MACE-MPA-0 (machine-learned potential) run on Al2FeO4 spinel, -1% uniaxial deformation along [110] finished: volume = 10.0 Å^3/atom [lab value: unstrained Al2FeO4 (Fd-3m): volume 9.69 Å³/atom (diffraction)]
DFT-LDA run on Li2ClI [R-3m] finished: ρ = 3.634 g cm⁻³, mean nearest-neighbour distance = 2.667 Å, lattice parameter a = 3.867 Å, mean bond length between the Li site and its 6 nearest neighbours = 2.726 Å
GGA-PBE run on PbZnMg10 [P-62m] finished: volume = 22.6 Å^3/atom
GGA-PBEsol run on TaNb3AsP3 [Cm], +2% biaxial strain in the (001) plane (remark: doubtful) finished: density of states within about 0.2 eV of the Fermi energy = 0.151 states/eV per atom
GGA-PBEsol run on cubic SnCsBr3 finished: volume = 38.1 Å^3/atom
DFT-LDA run on PtCuSb [F-43m] finished: volume = 18.1 Å^3/atom
r²SCAN run on Co3PdGeSi3 [R3] finished: density of states within about 0.2 eV of the Fermi energy = 0.426 states/eV per atom
GGA-PBE run on GeSn5N8 [I-4] (remark: doubtful: the gap is so narrow that the bands may be inverted) finished: electron effective mass m* = 0.11 m0
DFT-LDA run on Fe3VN [P4/mmm], -1.5% biaxial strain in (110), no Poisson relaxation finished: density of states within about 0.2 eV of the Fermi energy = 1.040 states/eV per atom, spin polarization around the Fermi energy = 11.46 %, largest local spin magnetic moment μ_spin = 2.038 μB
vdW-DF-cx run on AlPN2 [P-6m2] (remark: doubtful) finished: average Fermi velocity = 4.799 10⁵ m/s
HSE run on SnTiS4, 2D slab (remark: doubtful: the step to a band edge, which was taken from another method's bands, may not hold here) finished: computed E_g = 0.78 eV
WC run on Pd5InAs [P4/mmm], +2% biaxial strain in the (001) plane finished: density of states within about 0.2 eV of the Fermi energy = 0.208 states/eV per atom
MACE-MPA-0 (machine-learned potential) run on Sn3TiS4Te4 [C2/m] (remark: without LO-TO splitting) finished: highest phonon wavenumber at q = 0 (without LO–TO splitting) = 277 cm⁻¹
GW (G₀W₀@PBEsol) run on CaCdF4 [P4/mmm], -1.6% biaxial strain in the (100) plane finished: computed E_g = 7.04 eV
GGA-PBEsol run on CrW2O9 [Cmmm], same cell size and shape as W2MoO9 finished: mean nearest-neighbour distance = 1.879 Å, mean bond length between the Cr site and its 6 nearest neighbours = 1.863 Å
LDA+U run on TiWO5 [I4mm] finished: volume = 17.2 Å^3/atom
HSE06@PBE run on ζ-Nb2O5 finished: computed E_g = 4.47 eV [lab value: Nb2O5 (amorphous): band gap 3.4 eV]
PET-OMat-S (machine-learned potential) run on Co4RuSi10 [C2/m], +0.75% uniaxial deformation along [010] finished: volume = 13.2 Å^3/atom
r²SCAN run on BC2N [P2221], -1.6% biaxial strain in the (010) plane (remark: doubtful: it includes the strain energy of another functional's geometry) finished: E_strain = 11.93 meV atom⁻¹
PET-OMat-S (machine-learned potential) run on β-GaTe (remark: doubtful: it includes the strain energy of another functional's geometry) finished: enthalpy of formation = -0.36 eV atom⁻¹ [lab value: GaTe (C2/m): formation enthalpy -78 kJ/mol, or -0.40421 eV/atom (298 K, calorimetry)]
r²SCAN run on Ta2O5 [I4/mmm] finished: lowest optical-branch frequency at the BZ center (negative for an imaginary mode) = -186.1 cm⁻¹, orientationally averaged electronic relative permittivity ε_r,∞ = 3.776 [lab value: Ta2O5 (phase not stated): electronic permittivity 4.84 (from refractive index squared)]
r2SCAN+SOC run on Ru6MoW [P-6m2], +3% isotropic strain within the (0001) plane finished: computed E_g = 0.00 eV
r²SCAN run on In4Si3O12 [I-43d], same cell size and shape as Bi4Si3O12 finished: computed E_g^dir = 1.429 eV
PET-OMAD-S (machine-learned potential) run on TaMoSb2Cl2 [P-6m2] (remark: doubtful: it includes the strain energy of another functional's geometry) finished: enthalpy of formation = -0.38 eV atom⁻¹
GGA-PBE run on Mo4GaS8 [F-43m] (remark: doubtful: the run may have ended in a false, metastable or unconverged electronic or spin state) finished: spin polarization around the Fermi energy = -15.08 %, largest local spin magnetic moment μ_spin = 0.118 μB
GGA-PBEsol run on AlCuCo [I4mm] finished: bulk modulus K = 174 GPa
GGA-PBE run on ZrSc2GeO7 [Cmc2_1] finished: electron effective mass m* = 2.41 m0
BLYP run on cristobalite-type BPO4 [I-4] finished: bulk modulus K = 59 GPa [lab value: bulk modulus 56 GPa (powder, high-pressure X-ray diffraction)]
MACE-MPA-0+D3(BJ) (machine-learned potential) run on ZnSnO3 [R3m] finished: Hill shear modulus = 37.16 GPa, aggregate Young's modulus Y (VRH) = 103.6 GPa, elastic modulus C11 = 223.6 GPa, elastic modulus C12 = 156.2 GPa, elastic modulus C13 = 137.6 GPa, elastic modulus C33 = 177.2 GPa
r²SCAN run on ZrTaSi2 [Pmmm] (remark: doubtful: it includes the strain energy of another functional's geometry) finished: enthalpy of formation = -0.34 eV atom⁻¹
GGA-PBEsol run on AlGaInN3 [Cmc2_1] finished: electron effective mass m* = 0.17 m0
GGA-PBEsol run on Al3InO6 [R3], ordered R3 structure with 50% unlike-atom pairs finished: lattice parameter a = 4.963 Å, unit cell dimension c = 13.32 Å, ρ = 5.117 g cm⁻³, mean nearest-neighbour distance = 1.898 Å